Simulation summary

DFT (LDA) run on KNaCu2Se2 [P-3m1] finished: elastic tensor component C13 = 20.16 GPa, elastic tensor component C33 = 44.21 GPa, elastic tensor component C44 = 19.03 GPa, νH = 0.261, polycrystalline longitudinal sound velocity = 4.192 km/s, isotropic aggregate VS = 2.384 km/s
DFT-r2SCAN run on Sc2InN3 [P21/m, #11] finished: theoretical min. direct gap = 1.711 eV
DFT-PBEsol run on Mg2CuGa3 [Pmm2, #25] finished: D(E) averaged from about 0.2 eV below to about 0.2 eV above EF = 0.324 states/eV per atom
BEEF-vdW run on Lu2ZnC [P63/mmc] finished: D(E) averaged from about 0.2 eV below to about 0.2 eV above EF = 0.984 states/eV per atom
DFT-r2SCAN run on InGeScTe3 [C2, #5] finished: volume = 29.4 A^3/atom
DFT-r2SCAN run on Cu2In [Cmcm], at 4 GPa (remark: without LO-TO splitting) finished: highest Γ-point phonon frequency = 225 cm^-1
HISS run on Cs4AuCuAs2 [C2/m, #12] finished: theoretical band gap = 1.71 eV
WC run on La2Co4SbAs3 [Amm2, #38] (remark: doubtful: it includes the strain energy of another functional's geometry) finished: excess enthalpy over a mechanical mixture of I4/mmm LaCo2As2 and I4/mmm LaCo2Sb2 = 8.450 meV/atom
DFT-HSE06 run on LaMg2Si2 [I4/mmm, #139] (remark: doubtful: it includes the strain energy of another functional's geometry) finished: formation energy per atom = -0.51 eV/atom
DFT-HSE06 run on MnSn4 [Im-3m, #229] finished: D(E) averaged from about 0.2 eV below to about 0.2 eV above EF = 0.369 states/eV per atom, spin polarization around the Fermi energy = 26.52 %, arithmetic mean of the Voigt and Reuss shear moduli = 26.93 GPa, E_VRH = 68.44 GPa, elastic tensor component C11 = 85.73 GPa, elastic tensor component C12 = 31.75 GPa
DFT-PBEsol run on TaCo2Ni [P4/mmm, #123] finished: magnetic moment per atom = 0.19 μB per atom
PET-OMAD-S (machine-learned potential) run on LiYS2 [P-3m1, #164] (remark: without LO-TO splitting) finished: highest Γ-point phonon frequency = 377 cm^-1
DFT-HSE06 run on Sc3InBi2O4 [Amm2, #38] finished: D(E) averaged from about 0.4 eV below to about 0.4 eV above EF = 0.115 states/eV per atom
DFT-HSE06 run on Cs4Mg2SnSi [Amm2, #38] finished: theoretical band gap = 0.65 eV
PBEsol+DMFT run on NiCu2 [P-3m1, #164] finished: maximum PM-phase persistent d-shell moment = 0.201 μ_B, maximum instantaneous local moment of a d shell = 1.002 μ_B, quasiparticle mass renormalisation = 1.759
SevenNet-0 (machine-learned potential) run on CaGaInS4 [P4/nbm, #125] finished: volume = 23.8 A^3/atom
r2SCAN+D3(BJ)-ATM run on KNaAsH [P3m1, #156] (remark: without LO-TO splitting) finished: highest Γ-point phonon frequency = 1986 cm^-1
HISS run on Sn3Si7 [I-4m2], at 1 GPa finished: volume = 23.4 A^3/atom
PBEsol+DMFT run on Ru2GeO [R3m] finished: maximum PM-phase persistent d-shell moment = 0.225 μ_B, maximum instantaneous local moment of a d shell = 1.563 μ_B, quasiparticle mass renormalisation = 1.259
PET-MAD-S 1.6 (machine-learned potential) run on BaLaCu2Sb2 [P-3m1, #164] finished: elastic tensor component C44 = 34.04 GPa, νH = 0.259, polycrystalline longitudinal sound velocity = 3.883 km/s, isotropic aggregate VS = 2.216 km/s, elastic-constant Debye temperature TD = 244.9 K
DFT-PBEsol run on Bi2O2Se [I4/mmm], at 5 GPa finished: a = 3.822 Å, lattice constant c = 11.86 Å, D_calc = 10.14 g cm⁻³, average nearest-neighbor distance = 2.472 Å, d_min(O–first shell) = 2.293 Å, maximum first-shell O–neighbour separation r_max = 2.293 Å [measured: Bi2O2Se (I4/mmm) at ambient pressure: a = 3.891, c = 12.213 Å (diffraction)]
GFN1-xTB (tight binding) run on B5N3P2 [Imm2, #44] (remark: doubtful) finished: directional harmonic mean hole mass ⟨1/mh*⟩⁻¹ = 0.478 m₀
MACE-MPA-0 (machine-learned potential) run on stannite Cu2HgGeS4, -1.5% uniaxial deformation along [110] finished: volume = 20.4 A^3/atom [measured: unstrained Cu2HgGeS4 (I-42m): volume = 19.84 Å³/atom (diffraction)]
DFT-PBEsol run on GaInAsSb [Pmm2, #25] finished: bulk modulus B0 = 53 GPa